MACE-MPA-0 (machine-learned potential) gives Ge5Sn (space group I-4m2) a volume of 25 Å^3/atom.
PBE gives ilmenite sodium antimonate (space group R-3) (remark: doubtful: it includes the strain energy of another functional's geometry) a formation energy per atom of -1.6 eV per atom.
BLYP predicts that nickel chromite (NiCr2O4) (space group Fd-3m) (-0.75% strain applied along the [001] axis) has a density of states within about 0.4 eV of the Fermi energy of 0.485 states/eV per atom, a spin polarisation in the vicinity of the Fermi level of 98.31 % and a maximum atom-resolved spin moment of 2.629 Bohr magnetons. Experiment gives unstrained NiCr2O4 (Fddd) an ordered moment of 1.83 μB (for Ni, 2 K, neutron powder diffraction).
PBEsol gives Bi2GaIn (space group R3m) (lattice parameters set to InGaSb2 values) a density of states within about 0.2 eV of the Fermi energy of 0.087 states/eV per atom.
LDA gives hexagonal zinc telluride (space group P63mc) a computed smallest valence-to-conduction band gap at the same k-point of 1.321 eV. Measurements on ZnTe (P63mc) find a band gap of 2.3 eV (nanostructure, micro-photoluminescence of single nanowires at room temperature).
PBEsol gives LiSbSe2 (space group R-3m) a formation energy per atom of -0.6 eV per atom.
r2SCAN predicts that CsCl-type RbBr (space group Pm-3m) (+2.25% uniaxial strain along [110]) has a volume of 36 Å^3/atom. In the lab, unstrained RbBr (Fm-3m) shows a volume of 40.65 Å³/atom (diffraction).
PET-OMAD-S (machine-learned potential) predicts that CdSSe4Zn4 (space group R3m) (+1.5% uniaxial deformation along [0001], cell otherwise fixed) has an energy relative to the unstrained structure of 1.823 meV/atom and a uniaxial stress (tension positive) of 1.694 GPa.
GW (G0W0@PBE) predicts that CaInP2Rb (space group P-4m2) (under biaxial strain of +2.4% in the (001) plane) has a computed VBM–CBM gap of 1.5 eV.
PW91 gives wurtzite boron nitride (remark: without LO-TO splitting) an ω_max(Γ) of 1122 1/cm. In the lab, BN (hexagonal, AA' stacking, P63/mmc) shows a highest zone-centre phonon of 1366 cm⁻¹ (Raman spectroscopy).
HSE06@PBE gives a 2D sheet of AsP (under an in-plane biaxial strain of +0.75%) a computed smallest valence-to-conduction band gap at the same k-point of 1.440 eV.
RPBE predicts that Si8Ti3Zr (space group Pmm2) has a volume of 15 Å^3/atom.
PBEsol predicts that NbSi2Zr (space group Pmmm) (10 GPa) has a maximum distance from Zr to its first-shell neighbors of 2.936 Å and a volume strain εV of -6.070 %.
PBE predicts that AlAs2Ga2N (space group I-4m2) has a formation energy per atom of -0.2 eV per atom.
r²SCAN+D3(BJ) predicts that S5Se3Sn4 (space group Pm) (Pm ordered phase, 50% dissimilar pairs) has a direction-averaged hole mass mh (harmonic mean) of 0.648 m₀.
PBEsol gives a 2D sheet of Ga2In2SSe3 (under an in-plane biaxial strain of +4.8%) (remark: doubtful) an electron affinity (EA) of 4.9 eV.